| crystal | space group | system | theory | remark | result | experimental value |
|---|---|---|---|---|---|---|
| CsAcTeSe | R3m | - | r²SCAN | - | lowest zone-centre optic mode frequency (negative when imaginary) 45.89 cm^-1; average high-frequency dielectric constant 4.775; long-wavelength index of refraction (isotropic average) 2.185; birefringence (n$_e$ − n$_o$) -0.179 | - |
| Sc$_4$La$_3$BiO$_{12}$ | P1 | - | r²SCAN | - | cell length a 5.743 Å; b-axis lattice constant 5.747 Å; c 9.963 Å; volumetric mass density 6.157 g/cm³; average nearest-neighbor distance ⟨d$_{NN}$⟩ 2.135 Å; shortest bond length from O to its first coordination sphere 2.029 Å | - |
| MgPb$_2$S$_3$ | Immm | - | GGA-PBEsol | - | polycrystalline shear modulus in the Voigt-Reuss-Hill approximation 30.48 GPa; Young's modulus E in the Hill approximation 78.77 GPa; ν$_{VRH}$ 0.292; longitudinal wave velocity of the polycrystalline aggregate 4.024 km/s; transverse wave speed c$_T$ in a polycrystalline solid 2.181 km/s | - |
| B2 MnPd | Pm$\bar{3}$m | +2.4% equibiaxial strain in (001), other strain components zero | PBEsol+DMFT | not the ground state | maximum long-time d-shell magnetic moment in the paramagnetic phase 4.027 μB; max. instantaneous d moment 4.097 μB | - |
| PbSnTe$_2$ | R3m | +1.2% axial strain in the [1$\bar{1}$00] direction | HSE06 | - | average lateral strain -0.393 % | - |
| MoF$_2$Cl$_2$ | P2/c | at 4.5 GPa | HSE06 | doubtful: differences from other cells or methods may come from unequal k-meshes, smearings or other settings | largest on-site spin moment 1.193 μB | - |
| Ca$_2$MgS$_3$ | P$\bar{3}$m1 | - | GGA-PBEsol | - | Debye characteristic temperature from elastic data 478.1 K | - |
| Ir$_2$SnPb$_3$ | Pn$\bar{3}$m | shear strain of +1.5% between the [001] and [110] directions | r²SCAN | - | strain-induced change in total energy 0.116 meV/atom; σ$_{shear}$ 0.213 GPa | - |
| Y$_3$ZnAlIn | I4/mmm | - | LDA | doubtful: it includes the strain energy of another functional's geometry | E$_f$ -0.5 eV/atom | - |
| Zn$_2$Cd$_4$SeTe$_5$ | P3m1 | - | r²SCAN | - | mean atomic volume 32 Å³ per atom | - |
| tungstenite (WS$_2$) | P6$_3$/mmc | -4.5% uniaxial deformation along [1$\bar{1}$00], cell otherwise fixed | HSE06+D3(BJ) | - | calculated bandgap 1.6 eV | unstrained WS2 (P63/mmc): band gap 1.49 eV (scanning tunnelling spectroscopy) |
| NaBiHf2O6 | Imm2 | - | GGA-PBEsol | - | E$_f$ -2.7 eV/atom | - |